Simulation summary

ordered CdS₀.₅Te₀.₅ (space group P4̄m2) by DFT (LDA) -> mean atomic volume 28.7 Å^3/atom
InS, 2D form, with the lattice vectors of InSe by GLLB-SC -> harmonic mean of the directional hole effective masses 0.586 m_e
Sb (space group Pm3̄m) by DFT-PBEsol -> mean atomic volume 28.8 Å^3/atom; vs experiment: volume = 31.55 Å³/atom (diffraction)
AlB3N4 (space group Amm2) by hybrid DFT (HSE06) -> theoretical smallest direct gap 4.229 eV
ordered Sn₀.₅Ge₀.₅S (space group R3m) by rev-vdW-DF2 -> theoretical smallest direct gap 0.335 eV
Ba₂TiSnO₆ (space group Fm3̄m), +1.6% (001) biaxial strain by DFT-PBEsol -> strain-induced change in total energy 6.252 meV/atom, mean in-plane normal stress in the tension-positive convention 4.842 GPa
Sn₂CGe (space group P6₃mc) by DFT-PBEsol -> electronic DOS in a window of about ±0.2 eV centered on the Fermi energy 0.223 states/eV per atom
cubic CaZrO₃ by DFT (r2SCAN) -> mean atomic volume 13.9 Å^3/atom; vs experiment: volume = 12.99 Å³/atom (diffraction)
Co₃Ir₂Si₁₀ (space group R3̄m), -2.4% (010) biaxial strain by PET-OMat-S (machine-learned potential) -> strain-induced change in total energy 12.00 meV/atom, mean in-plane normal stress in the tension-positive convention -5.903 GPa
Mg2CdZnO4 (space group P3m1), P3m1 order with 20% unlike pairs by hybrid DFT (HSE06) -> theoretical energy band gap 2.22 eV
AuInAsCl (space group P3m1) by rev-vdW-DF2 -> a 4.340 Å, length of lattice vector c 7.310 Å, theoretical density 5.878 g cm⁻³, average nearest-neighbour interatomic distance 2.629 Å
Ba₂TiHfO₆ (space group Fm3̄m) by DFT-PBE -> E_form -3.20 eV per atom
TiSiO₄ (space group Cmmm) by DFT-PBEsol -> conduction-band effective mass 0.82 m_e
LiCo₂O₃ (space group C2/c) by MACE-MPA-0 (machine-learned potential) -> bulk modulus B 101 GPa
GaN, +3% (0001) biaxial strain by RPBE+D3 -> strain-induced change in total energy 24.28 meV/atom, mean in-plane normal stress in the tension-positive convention 10.53 GPa
alpha-alane (AlH₃), under uniaxial strain of +2% in the [0001] direction, other dimensions fixed by PET-OMAD-S (machine-learned potential) (remark: without LO-TO splitting) -> highest phonon wavenumber at q = 0 (without LO–TO splitting) 1918 1/cm
Ni2H (space group R-3m), -0.5% uniaxial strain along [0001] by PET-OMat-S (machine-learned potential) -> strain-induced change in total energy 0.148 meV/atom, applied uniaxial stress (σ > 0 for tension) -1.157 GPa
K₂LiScCl₆ (space group Fm3̄m) by DFT (r2SCAN) -> theoretical density 2.285 g cm⁻³, average nearest-neighbour interatomic distance 2.692 Å, a 9.987 Å, average of the 12 shortest interatomic distances from the K site 3.531 Å
CoWP (space group Pnma), +3% (001) biaxial strain by WC -> theoretical energy band gap 0.00 eV
Fe2OF3 (space group Cmcm), +1% biaxial strain in the (001) plane by DFT-PBE (remark: not the ground state) -> net magnetization 1.50 μ_B/atom
BiMn6CoO12 (space group P1) by PBE+U -> net magnetization 1.30 μ_B/atom
Ga₄TeSeS₂ (space group P3m1) by rVV10 -> elastic modulus C33 37.71 GPa, elastic modulus C44 9.26 GPa, Hill-averaged Poisson ratio 0.264
pyrite-type AuSb₂ by DFT (r2SCAN) -> minimum optical phonon frequency ω_min at the Γ point (imaginary modes negative) 47.01 1/cm
ordered Si₀.₇₅Sn₀.₂₅ (space group P3m1), at a pressure of 1.5 GPa by DFT (r2SCAN) -> electronic DOS in a window of about ±0.4 eV centered on the Fermi energy 0.081 states/eV per atom
TaTiN₂ (space group Imm2) by optB88-vdW -> transverse wave speed c_T in a polycrystalline solid 4.353 km s⁻¹, Debye temperature (elastic) 657.3 K
ZrSnS₄, 2D form, uniaxial strain of +1.6% in the sheet plane, transverse to the shortest primitive vector by DFT-PBEsol -> conduction band minimum below the vacuum level 6.33 eV
Heusler MnRu₂Si by DFT-PBE (remark: not the ground state) -> theoretical energy band gap 0.00 eV
Zn₃GeO₄ (space group Cm), at a pressure of 4 GPa by DFT-PBEsol -> mean atomic volume 12.2 Å^3/atom
TiN, +1.5% strain applied along the [001] axis by GFN1-xTB (tight binding) -> strain-induced change in total energy 1.880 meV/atom, applied uniaxial stress (σ > 0 for tension) 3.820 GPa
OII-HfO₂, +2% (010) biaxial strain by MACE-MPA-0+D3(BJ) (machine-learned potential) -> strain-induced change in total energy 11.60 meV/atom, mean in-plane normal stress in the tension-positive convention 9.053 GPa
SnSbCl (space group P3m1), at 4 GPa by r2SCAN+D3(BJ) -> mean atomic volume 27.4 Å^3/atom
PtTe2, sheet, +2% biaxial strain in its plane by optB88-vdW -> minimum optical phonon frequency ω_min at the Γ point (imaginary modes negative) 119.5 1/cm